Calculated properties

## Bi15Sc16HfS48 (R3)
r²SCAN results
remark: the magnetic order is undecided
maximum local moment m_max: 0.19 Bohr magnetons
net magnetization: 0.01 T
lowest energy among non-FM spin configurations, referenced to FM: 0.0 meV per magnetic atom

## orthorhombic La2CoO4 (Cmce)
HSE06 results
maximum local moment m_max: 2.52 Bohr magnetons
net magnetization: 0.00 T
lowest energy among non-FM spin configurations, referenced to FM: -64 meV per magnetic atom
observed: ordered moment = 2.9 μB (for Co)

## Be8 Fe1 Ge3 P16 Si4 (I-4)
HSEsol results
remark: the magnetic order is undecided
maximum local moment m_max: 3.48 Bohr magnetons
net magnetization: 0.09 T
lowest energy among non-FM spin configurations, referenced to FM: 23 meV per magnetic atom

## Li3 Mn1 O3 (P4₂/mnm)
r²SCAN results
maximum local moment m_max: 3.02 Bohr magnetons
net magnetization: 0.00 T
lowest energy among non-FM spin configurations, referenced to FM: -96 meV per magnetic atom

## Gd1 O3 Ti1 (Pnma)
r²SCAN results
maximum local moment m_max: 6.80 Bohr magnetons
net magnetization: 1.19 T
lowest energy among non-FM spin configurations, referenced to FM: -39 meV per magnetic atom
observed: saturation moment per atom = 1.2 μB (single crystal, magnetometry)

## F48 Fe15 Ni1 Rb16 (Fmmm)
r2SCAN+U results
maximum local moment m_max: 3.46 Bohr magnetons
net magnetization: 0.02 T
lowest energy among non-FM spin configurations, referenced to FM: -36 meV per magnetic atom

## Fe6CoSi (R-3m)
r²SCAN results
maximum local moment m_max: 2.84 Bohr magnetons
net magnetization: 2.16 T
abs(P(E_F)): 20 %
lowest energy among non-FM spin configurations, referenced to FM: 157 meV per magnetic atom

## Ba7 O32 Sr8 Y1 (P1)
r²SCAN results
remark: the magnetic order is undecided
maximum local moment m_max: 0.48 Bohr magnetons
net magnetization: 0.02 T
lowest energy among non-FM spin configurations, referenced to FM: 0.0 meV per magnetic atom

## Cr4 Ge1 S8 (F-43m)
r²SCAN results
maximum local moment m_max: 2.57 Bohr magnetons
net magnetization: 0.00 T
lowest energy among non-FM spin configurations, referenced to FM: -17 meV per magnetic atom

## ScFe2BC (Cmcm)
r²SCAN results
maximum local moment m_max: 1.77 Bohr magnetons
net magnetization: 0.00 T
abs(P(E_F)): 0.00 %
lowest energy among non-FM spin configurations, referenced to FM: -81 meV per magnetic atom

## Ba24VSi7O40 (I-4m2)
r2SCAN0 results
remark: the magnetic order is undecided
maximum local moment m_max: 0.72 Bohr magnetons
net magnetization: 0.01 T

## Ni2 Ru1 Ta1 (Cmcm)
r²SCAN results
maximum local moment m_max: 0.33 Bohr magnetons
net magnetization: 0.17 T
abs(P(E_F)): 46 %
lowest energy among non-FM spin configurations, referenced to FM: 4 meV per magnetic atom

## Co12 Na2 P7 (P-6)
r²SCAN results
maximum local moment m_max: 1.24 Bohr magnetons
net magnetization: 0.26 T
abs(P(E_F)): 35 %
lowest energy among non-FM spin configurations, referenced to FM: 10 meV per magnetic atom

## Cu1 Mg1 O7 V2 (P2/c)
r²SCAN results
maximum local moment m_max: 0.66 Bohr magnetons
net magnetization: 0.00 T
lowest energy among non-FM spin configurations, referenced to FM: -8 meV per magnetic atom

## La8Sc7VO24 (P-1)
HSE06 results
remark: the magnetic order is undecided
maximum local moment m_max: 1.54 Bohr magnetons
net magnetization: 0.04 T

## EuY2O4 (Fd-3m)
r2SCAN+rVV10 results
maximum local moment m_max: 6.58 Bohr magnetons
net magnetization: 0.00 T
lowest energy among non-FM spin configurations, referenced to FM: -4 meV per magnetic atom

## Fe1 Hg1 Mg14 O32 Si8 (P-1)
r2SCAN+U results
remark: the magnetic order is undecided
maximum local moment m_max: 3.49 Bohr magnetons
net magnetization: 0.08 T
lowest energy among non-FM spin configurations, referenced to FM: 0.0 meV per magnetic atom

## Pu1 Ru2 Si2 (I4/mmm)
r²SCAN results
maximum local moment m_max: 4.84 Bohr magnetons
net magnetization: 0.00 T
abs(P(E_F)): 0.00 %
lowest energy among non-FM spin configurations, referenced to FM: -5 meV per magnetic atom

## Mn2CoSn (Imm2)
r²SCAN results
maximum local moment m_max: 3.71 Bohr magnetons
net magnetization: 0.00 T
abs(P(E_F)): 0.00 %
observed: Mn2CoSn (F-43m): saturation moment per atom = 0.745 μB (polycrystal, 5 K, SQUID)

## Eu2Co2I (P63/mmc)
r²SCAN results
remark: the magnetic order is undecided
maximum local moment m_max: 6.91 Bohr magnetons
net magnetization: 1.06 T
abs(P(E_F)): 63 %
lowest energy among non-FM spin configurations, referenced to FM: -134 meV per magnetic atom

## Fe1 Mn1 Sn4 (I422)
r²SCAN results
maximum local moment m_max: 3.43 Bohr magnetons
net magnetization: 0.00 T
abs(P(E_F)): 0.00 %
lowest energy among non-FM spin configurations, referenced to FM: -53 meV per magnetic atom

## Co1 Cu16 Ga15 S8 Se24 (P1)
r²SCAN results
maximum local moment m_max: 2.21 Bohr magnetons
net magnetization: 0.02 T
abs(P(E_F)): 53 %
lowest energy among non-FM spin configurations, referenced to FM: 5 meV per magnetic atom

## Br16 Cl8 Mn1 Mo7 (Cm)
r2SCAN+U+rVV10 results
remark: the magnetic order is undecided
maximum local moment m_max: 3.99 Bohr magnetons
net magnetization: 0.01 T
lowest energy among non-FM spin configurations, referenced to FM: -98 meV per magnetic atom

## Al4 Mn13 O28 Sb2 Si2 (C2/m)
r2SCAN+U results
remark: the magnetic order is undecided
maximum local moment m_max: 4.33 Bohr magnetons
net magnetization: 0.10 T
lowest energy among non-FM spin configurations, referenced to FM: -48 meV per magnetic atom

## Gd7LuGa8O24 (Cm)
r²SCAN results
remark: the magnetic order is undecided
maximum local moment m_max: 6.86 Bohr magnetons
net magnetization: 0.18 T
lowest energy among non-FM spin configurations, referenced to FM: -2 meV per magnetic atom

## In3 N2 Sc9 (P-3m1)
r2SCAN+rVV10 results
remark: the magnetic order is undecided
maximum local moment m_max: 0.17 Bohr magnetons
net magnetization: 0.11 T
abs(P(E_F)): 37 %
lowest energy among non-FM spin configurations, referenced to FM: 4 meV per magnetic atom

## K1 Te3 V2 (P2₁/m)
r2SCAN+rVV10 results
maximum local moment m_max: 2.40 Bohr magnetons
net magnetization: 0.00 T

## Hf1 Nb1 O4 (I4₁md)
r2SCAN+rVV10 results
maximum local moment m_max: 0.45 Bohr magnetons
net magnetization: 0.00 T
lowest energy among non-FM spin configurations, referenced to FM: -11 meV per magnetic atom

## Fe1 N2 Zr4 (Cmcm)
r²SCAN results
maximum local moment m_max: 1.82 Bohr magnetons
net magnetization: 0.00 T
abs(P(E_F)): 0.00 %
lowest energy among non-FM spin configurations, referenced to FM: -19 meV per magnetic atom

## Co1 Fe1 Si1 V1 (F-43m)
r²SCAN results
maximum local moment m_max: 1.26 Bohr magnetons
net magnetization: 0.52 T
abs(P(E_F)): 89 %
lowest energy among non-FM spin configurations, referenced to FM: 64 meV per magnetic atom
observed: Co1 Fe1 Si1 V1 (alloy, Fm-3m): saturation moment per atom = 0.525 μB (film, 10 K, saturation magnetisation)

## Gd2 O5 Zr1 (P2₁/c)
r²SCAN results
remark: the magnetic order is undecided
maximum local moment m_max: 6.84 Bohr magnetons
net magnetization: 0.00 T
lowest energy among non-FM spin configurations, referenced to FM: -2 meV per magnetic atom

## Nb1 S1 Se1 (P-3m1)
r2SCAN+D4 results
remark: the magnetic order is undecided
maximum local moment m_max: 0.45 Bohr magnetons
net magnetization: 0.15 T
abs(P(E_F)): 66 %
lowest energy among non-FM spin configurations, referenced to FM: 1 meV per magnetic atom